beta-FeB was studied in LDA, where its Fe spin moment equals 1.05 μB. Measurements on it find an ordered moment of 1.1 μB (for Fe, 4 K, magnetisation).
Within G0W0 and the Bethe-Salpeter equation, for the lowest exciton, which may be dark or indirect, orthorhombic Cs2HgSe2 (space group Pbam) (structure relaxed with r2SCAN+rVV10) is found to have a calculated optical gap of 3.01 eV. In the lab, it shows an optical gap of 3.0 eV (at an unstated temperature, by diffuse reflectance, on a powder).